{"compound": "BaSn", "space_group": "Cmcm", "method": "MACE-MPA-0 (machine-learned potential)", "volume [Å³ per atom]": 40, "expt.": "volume 38.53 Å³/atom (diffraction)"}